Calculated properties

crystal	space group	method	remark	longitudinal speed of sound [km/s]	transverse speed of sound [km/s]	Debye temperature [K]	expt.
hexagonal ReB2	P63/mmc	optB88-vdW	-	7.41	4.61	717	Debye temperature = 738 K (polycrystal, 300 K, from elastic constants, resonant ultrasound spectroscopy)
pyrite-type NiSe2	Pa-3	vdW-DF3-opt2	-	4.78	2.51	324	Debye temperature = 297 K (calorimetric, near 0 K, from T^3 law)
rhombohedral S	-	PBE	it relaxed far from the starting structure	1.31	0.796	73.7	S (α, Fddd): Debye temperature = 250 K
K3Mo10O30	C2/m	PBEsol	-	4.55	2.71	322	K0.30MoO3 (alloy, C2/m): Debye temperature = 320 K (calorimetric, low-temperature specific heat)
cubic TeZn	F$\bar{4}$3m	r²SCAN+rVV10	-	3.88	2.10	227	longitudinal speed of sound = 3.8 km/s (298 K), Debye temperature = 223 K (zincblende, from elastic constants, low-temperature limit)
orthorhombic Ba$_2$Cu$_3$O$_7$Y	Pmmm	BEEF-vdW	-	5.29	2.91	397	longitudinal speed of sound = 4.2 km/s (ceramic, 300 K), transverse speed of sound = 2.6 km/s (ceramic, 300 K), Debye temperature = 383 K (calorimetric, from T^3 term at 6-12 K; oxygen-deficient, O7-δ)
bunsenite (NiO)	-	RPBE	-	6.42	3.31	518	longitudinal speed of sound = 6.58 km/s (298 K), transverse speed of sound = 3.65 km/s (298 K), Debye temperature = 595 K (single crystal, calorimetric, low-temperature specific heat)
hexagonal close-packed Zn	-	PBEsol	-	4.36	2.43	326	longitudinal speed of sound = 4170 m/s (298 K, rolled), transverse speed of sound = 2400 m/s, Debye temperature = 235 K (representative value)
hcp Y	-	r²SCAN+D3	-	4.25	2.55	261	longitudinal speed of sound = 4280 m/s (α), transverse speed of sound = 2420 m/s (α), Debye temperature = 268 K (0 K, calorimetric)
cubic In$_3$Yb	Pm$\bar{3}$m	LDA	-	3.41	1.97	230	-
LaPd2As2	I4/mmm	r²SCAN+rVV10	-	4.51	2.25	278	Debye temperature = 261 K (ThCr2Si2 type, collapsed tetragonal, calorimetric)
Nb2CAs MAX phase	P63/mmc	revTPSS	-	6.98	4.02	544	Debye temperature = 520 K (211 MAX phase, calorimetric)
cubic InP	F$\bar{4}$3m	r²SCAN+D3	-	4.95	2.69	301	longitudinal speed of sound = 5.16 km/s, transverse speed of sound = 3.1 km/s, Debye temperature = 422 K (300 K, calorimetric)
hexagonal AgGdGe	P$\bar{6}$2m	AM05	-	4.17	2.39	289	-
rock-salt NbC	Fm-3m	vdW-DF-cx	-	8.76	5.22	766	Debye temperature = 742 K (from elastic constants, per gram-atom of alloy)
chalcopyrite CuFeS$_2$	-	RPBE	-	4.92	2.41	302	longitudinal speed of sound = 4.72 km/s (tetragonal chalcopyrite, ceramic, 300 K, ultrasonic 5 MHz transducer), transverse speed of sound = 2.536 km/s (tetragonal chalcopyrite, ceramic, 300 K, ultrasonic 5 MHz transducer), Debye temperature = 319 K (tetragonal chalcopyrite, ceramic, 300 K, from elastic constants, derived from ultrasonic sound velocities)
Ba4Au3Ge20	Pm-3n	revPBE	-	3.55	1.82	207	Debye temperature = 235 K (type-I clathrate, diffraction, single-crystal XRD ADPs)
NaBrO3 (sodium bromate)	P213	r²SCAN+D3	-	4.26	2.41	327	longitudinal speed of sound = 3.954 km/s (cubic, single crystal, 298 K, Hill average of single-crystal constants, adiabatic, ultrasonic pulse), transverse speed of sound = 2.235 km/s (cubic, single crystal, 298 K, Hill average of single-crystal constants, adiabatic, ultrasonic pulse), Debye temperature = 217 K (from elastic constants, BrO3 counted as one unit)
PtTe	R-3m	LDA	-	3.14	1.60	186	-
Heusler AlHfPd$_2$	Fm$\bar{3}$m	vdW-DF3-opt2	-	4.23	1.34	179	Debye temperature = 182 K (polycrystal, calorimetric, T³ term of the low-temperature heat capacity)
LaAu2Ge2	I4/mmm	r2SCAN	-	3.73	1.86	224	-
beta-CSi	-	OFR2	-	12.1	7.69	1142	longitudinal speed of sound = 11.2 km/s (cubic), Debye temperature = 1200 K (3C, quoted as acoustic-phonon Debye temperature, approximate); CSi (phase not stated): transverse speed of sound = 7.54 km/s (ceramic, armour-grade tile, density 3.152 g/cm3, ultrasonic)
tetragonal GaTe$_2$Tl	I4/mcm	r²SCAN+rVV10	-	2.69	1.54	161	Debye temperature = 155 K (TlSe type)
orthorhombic NiSi$_3$Y	Cmmm	RPBE	-	6.97	4.22	541	Debye temperature = 466 K (orthorhombic Cmmm, single crystal, calorimetric, thermal relaxation calorimetry)